crystal, symmetry, system, lab value, theory, remark, result
K4ZnPAs, "R3m, No. 160", -, -, PBEsol, -, lattice parameter a 5.615 angstrom; length of lattice vector c 26.27 angstrom; density 2.276 g cm⁻³; average nearest-neighbor distance 2.840 angstrom; shortest interatomic distance d_min 2.195 angstrom
CoNiGeSi, P21/m, "(001) surface, 17.6 Å film", -, PBE, -, WF 4.5 eV
NbMnSi, "P-62m, No. 189", "Ga substituting for Si (next to 6 Mn and 3 Nb), 16.7% Ga", -, PBEsol, -, electronic DOS in a window of about ±0.4 eV centered on the Fermi energy 0.781 states/eV per atom; spin polarization near the Fermi level 19.12 %; total magnetization of the cell 2.913 μ_B; maximum spin magnetic moment on a single atom 0.578 μ_B
columbite TiO2, -, "neutral Ti monovacancy, 24-atom cell", "TiO2 (Pbcn): optical gap = 3.18 eV (nanostructure, roughly, taken as an indirect gap, at an unstated temperature, by EELS and diffuse reflectance, on a nanocrystalline powder)", rSCAN, -, theoretical largest spacing between adjacent energy levels near the Fermi level 1.935 eV; theoretical energy of the lowest unoccupied state relative to the highest occupied state 0.000 eV
tetragonal BaO2, -, "Lu substituting for Ba, 1 in 8", -, PBEsol, -, energy of substitution -0.8 eV
AlBN2, -, "(11-20)-oriented slab, about 8 Å thick ({110} on the underlying cubic axes), with Sb for the outermost Al", -, PBEsol0, -, theoretical lowest direct bandgap 4.455 eV
ilmenite-type NaNbO3, -, -, -, r2SCAN+D3(BJ), -, elastic stiffness coefficient c44 33.77 GPa; isotropic Poisson ratio (VRH) 0.287; polycrystalline P-wave velocity 5.934 km/s; polycrystalline shear wave velocity 3.241 km/s; elastic Debye temperature θD 462.5 K
LaYScAlO6, "R3, No. 146", -, -, vdW-DF-C09, -, electron band mass 1.74 m_0
InGa3Al2N6, Cm, "neutral N vacancy (site 5 of 6), 36-atom cell, from the pure elements", -, MACE-MPA-0 (machine-learned potential), -, formation energy E_f 2.9 eV
Zr2TiPdSi4, "Pm, No. 6", -, -, PBEsol, -, formation energy -0.7 eV/atom
(10-10)-oriented wurtzite GaAs surface, "P63mc, No. 186", 7.0 Å film, GaAs (F-43m): electron affinity = 4.05 eV (revised for more recent band gap values), r²SCAN, -, E_vac − E_CBM 3.7 eV
HfZrO4, I41/a, -, -, HSE06@PBE, -, theoretical band gap 6.3 eV
(100)-oriented Fe2GaAs surface, "P21, No. 4", 13.6 Å film, -, PBE, doubtful: it includes the strain energy of another functional's geometry, surface formation energy 1.7 J/m2
Bi4PO4Cl, "C2/m, No. 12", -, -, PBE, -, lattice parameter a 12.60 angstrom; unit cell dimension b 3.880 angstrom; length of lattice vector c 8.140 angstrom; density 8.241 g cm⁻³; average nearest-neighbor distance 2.399 angstrom; angle between the a and c axes of the conventional cell 102.0 deg
(110)-oriented Mg2SO surface, "P4/mmm, No. 123", 19.4 Å film, -, PBE0@PBE, -, theoretical band gap 5.1 eV
W2MoSi6, Fmmm, "(010) surface, 3.9 Å film", -, r²SCAN, doubtful: it includes the strain energy of another functional's geometry, surface formation energy 2.5 J/m2
HfOTe, "P3m1, No. 156", -, -, PBEsol, -, electronic DOS in a window of about ±0.2 eV centered on the Fermi energy 0.350 states/eV per atom; mean Fermi velocity ⟨vF⟩ 3.288 10⁵ m/s
(100)-oriented CaCoNiP2 surface, "I-4m2, No. 119", 5.7 Å film, -, PET-OMat-S (machine-learned potential), -, surface formation energy 1.1 J/m2
ordered W0.5Mo0.5N, "P3m1, No. 156", "neutral C at an interstitial site, 32-atom cell, from the pure elements", -, r²SCAN, -, formation energy E_f 7.9 eV
WSiC2, "R3m, No. 160", -, -, PBE, without LO-TO splitting, highest optical phonon frequency at Γ 765 cm-1
ZrPtSb2Br2, "Pm, No. 6", "two-dimensional (2D) nanosheet, 1 layer", -, r2SCAN+rVV10, "doubtful: the cells may differ in a second way, such as a distortion that only some of them made, so their differences needn't come from the stated change", electronic DOS in a window of about ±0.2 eV centered on the Fermi energy 0.549 states/eV per atom
CdZn2O3, "P3m1, No. 156", "Ga substituting for Zn (site 1 of 2), 1 in 8", -, MACE-MPA-0 (machine-learned potential), -, energy of substitution -0.9 eV
Cd3S2Se, P3m1, "neutral Cd vacancy (next to 1 S and 3 Se), 24-atom cell", -, PBE, "doubtful: the moment doesn't fit the electron count, so bands are partly filled on this k-mesh", total magnetization of the cell 0.775 μ_B; maximum spin magnetic moment on a single atom 0.107 μ_B
Mn2Fe4CoNi, "P4mm, No. 99", -, -, MEAM (force field), doubtful: it relaxed to a cell whose proportions differ from the given one's by over 8%, V/N 12 Å3/atom
(11-20)-oriented GaBSb2 surface, "R3m, No. 160", 6.0 Å film, -, PBEsol, -, average nearest-neighbor distance 2.233 angstrom; separation of the film's two opposite outermost atomic planes 4.710 angstrom; shortest interatomic distance d_min 1.734 angstrom
(100)-oriented ordered Zr0.5Ti0.5N surface, "C2/m, No. 12", 20.0 Å film, -, PBE, -, WF 2.5 eV
(10-10)-oriented LiGaS2 surface, "P-3m1, No. 164", 9.2 Å film, -, HSE06@PBE, -, E_vac − E_CBM 4.4 eV
(010)-oriented Mg3NiC4 surface, "Immm, No. 71", 6.5 Å film, -, PBEsol, -, electronic DOS in a window of about ±0.2 eV centered on the Fermi energy 0.444 states/eV per atom
(100)-oriented ordered Sc0.75In0.25N surface, "I4/mmm, No. 139", 6.8 Å film, -, HSE03, -, theoretical band gap 2.1 eV
(110)-oriented zinc-blende Si0.5Ge0.5 surface, "F-43m, No. 216", "9.8 Å film, hydrogen-capped", -, r²SCAN, -, E_vac − E_CBM 3.3 eV
ordered Sc0.5In0.5N, "P3m1, No. 156", "neutral antisite Sc on the In sublattice, 36-atom cell, from the pure elements", -, MACE-MPA-0+D3(BJ) (machine-learned potential), -, formation energy E_f -3.7 eV
ordered Hf0.5Zr0.25Ti0.25S2, "P2/m, No. 10", "two-dimensional (2D) nanosheet, 1 layer", -, PET-MAD-S 1.6 (machine-learned potential), doubtful: it includes the strain energy of another functional's geometry, formation energy -1.7 eV/atom